First-principles data

[HSE] lithium niobate-type zinc metagermanate, under uniaxial strain of +1% in the [11-20] direction: calculated band gap = 3.62 eV
[GGA-PBEsol] Al2 Ga1 In3 N6 [P3m1, No. 156]: transverse speed of sound in a polycrystal = 3.525 km/s, elastic Debye temperature = 497.9 K
[GGA-PBEsol] Al1 As1 Ga1 P1 [R3m, No. 160], under uniaxial strain of -3% in the [0001] direction: lowest optical phonon at the zone centre (negative if imaginary) = 67.22 cm⁻¹
[r²SCAN] Ni3Ge [P63/mmc]: phonon-limited resistivity at 300 K = 13.3 μΩ cm
[r²SCAN+D4] Ba2 Cu2 O3 [C2/m, No. 12] (remark: doubtful): hole mass (harmonic mean over directions) = 3.941 m_e
[GGA-PBEsol] Cu3 Nb1 Se1 Te3 [R3m, No. 160]: elastic constant C13 = 20.74 GPa, elastic constant C33 = 61.44 GPa, elastic constant C44 = 24.42 GPa, Poisson's ratio (Hill average) = 0.233, longitudinal speed of sound in a polycrystal = 3.342 km/s, transverse speed of sound in a polycrystal = 1.971 km/s
[PET-OMAD-S (machine-learned potential)] Al1 Bi3 In2 [Cm, No. 8] (remark: without LO-TO splitting): highest zone-center phonon frequency = 181 cm-1
[HSE] MgZn4S5 [I-4]: calculated band gap = 3.60 eV
[r²SCAN] As2 Ba1 O11 Ta2 [R-3m, No. 166] (remark: doubtful): hole mass (harmonic mean over directions) = 1.574 m_e
[r²SCAN+SOC] Mo1 Nb2 Ta1 W2 [Cmmm, No. 65]: density of states within about 0.2 eV of the Fermi level = 0.706 states/eV per atom
[DSH] Ba1 Mo2 O8 Sr1 [Pm, No. 6], (100) plane strained biaxially by +1.6%: calculated band gap = 7.55 eV; vs lab value: Ba1 Mo2 O8 Sr1 (alloy, I41/a): band gap 4.71 eV (nanostructure, UV-visible absorption)
[PET-MAD-S 1.6 (machine-learned potential)] Hf1 N1 Nb2 [P4/nmm, No. 129], (001) plane strained biaxially by +3%: energy relative to the unstrained cell = 18.05 meV/atom, mean in-plane stress, positive in tension = 6.077 GPa
[EV93] Al2 S1 Sn1 [I-42d, No. 122]: hole mass (harmonic mean over directions) = 1.347 m_e
[HSE06+D3(BJ)] Ca4O4BrCl3 [Cm]: highest zone-centre vibration of the computed cell = 964.7 cm⁻¹, energy of mixing from CaOCl and CaOBr in the C2/m structure = 1.211 meV/atom
[MVS] Hf1 Se3 Te1 Zr1 [P3m1, No. 156], under uniaxial strain of -1.5% in the [1-100] direction: calculated band gap = 0.00 eV
[PET-MAD-S 1.6 (machine-learned potential)] Cd1 Sn2 Y1 [P4/mmm, No. 123]: lowest optical phonon at the zone centre (negative if imaginary) = 68.19 cm⁻¹